Simulation summary

We ran vdW-DF-cx on IrGe (space group Pnma, orthorhombic) and found that its unit cell dimension a is 5.562 Å, its lattice parameter b is 3.571 Å and its lattice constant c is 6.248 Å. Measurements on it find a = 5.611, b = 3.49, c = 6.281 Å (diffraction, on the paper's own axes).
When Ti2InC MAX phase is calculated with PBE0, the aggregate shear modulus is 113 GPa, the isotropic modulus of elasticity E is 269 GPa, the Poisson coefficient ν in the isotropic approximation is 0.192, the stiffness matrix element C11 is 324 GPa, the stiffness matrix element C12 is 78.6 GPa and the stiffness matrix element C13 is 56.5 GPa.
When Ag2PdO2 (space group Immm, orthorhombic) is calculated with HSE06 hybrid DFT, the unit cell dimension a is 3.021 Å, the lattice parameter b is 4.508 Å and the lattice constant c is 10.261 Å. As measured, it has a = 3.008 Å (X-ray powder diffraction, on the paper's own axes).
We ran LAK on manganese phosphorus triselenide (space group R-3, rhombohedral) and found that its unit cell dimension a is 6.490 Å and its lattice constant c is 20.852 Å. As measured, it has a = 6.394, c = 20.019 Å (100 K).
When defect chalcopyrite HgGa2S4 (space group I-4) is calculated with HSE06 hybrid DFT, the calculated energy band gap is 2.66 eV. When it is measured, the band gap is 3.0 eV (extrapolated to 0 K, by photoluminescence excitation, on a single crystal).
When K3SmGa3B12S12I (space group P6_322, hexagonal) is calculated with optB86b-vdW, the E_form is -0.84 eV atom⁻¹.
When Cs2HgSn3Se8 (space group P2_12_12_1, orthorhombic) is calculated with optB88-vdW, the unit cell dimension a is 8.020 Å, the lattice parameter b is 12.668 Å and the lattice constant c is 18.702 Å. Experimentally, it has a = 7.92, b = 12.666, c = 18.538 Å (293 K, diffraction, on the paper's own axes).
When InI (space group Cmcm) is calculated with B3LYP (remark: it relaxed far from the starting structure), the calculated energy band gap is 3.39 eV.
We ran RPBE on GdB6 (space group Pm-3m) and found that its compression modulus is 161 GPa. Measurements on it find a bulk modulus of 190 GPa (single crystal, 298 K, X-ray compression).
We ran optB88-vdW on Li3NiCoMnO6 (space group C2) and found that its average volume per atom is 8.4 Å³ per atom.
We ran optB86b-vdW on Na2CdSnS4 (space group C2) and found that its E_form is -0.82 eV atom⁻¹.
When half-Heusler lithium zinc phosphide is calculated with DFT (PBE), the E_form is -0.57 eV atom⁻¹.
We ran QSGW on Hg3AsS4Cl (space group P6_3mc, hexagonal) (r2SCAN-optimized structure) and found that its calculated energy band gap is 3.03 eV. As measured, it has an optical gap of 2.41 eV (taken as an indirect gap, at room temperature, from a Tauc plot of absorption, on a single crystal).
We ran HSE06 hybrid DFT on gadolinium gallium garnet (space group Ia-3d, cubic) and found that its Debye temperature T_D is 512 K. When it is measured, the Debye temperature is 520 K.
When Tl3AsS4 (space group Pnma, orthorhombic) is calculated with r2SCAN0, the unit cell dimension a is 9.048 Å, the lattice parameter b is 11.020 Å and the lattice constant c is 9.218 Å. In the lab, it shows a = 8.894, b = 10.855, c = 9.079 Å (diffraction, on the paper's own axes).
We ran optB88-vdW on α-beryllium hydride (space group Ibam, orthorhombic) and found that its average volume per atom is 7.9 Å³ per atom. Experimentally, BeH2 (Ibam) has a volume of 8.09 Å³/atom (diffraction).